DFT results

Q: What does r2SCAN meta-GGA give for ordered AlAs0.5Sb0.5 (space group P-4m2)?
A: The harmonic mean of the directional hole effective masses is 0.222 m₀.

Q: What does DFT (PBEsol) give for hexagonal La2O3 (space group P-3m1) (remark: without LO-TO splitting)?
A: The top zone-centre optical mode is 439 cm^-1.
When it is measured, the highest zone-centre phonon is 408 cm⁻¹ (single crystal, Raman spectroscopy).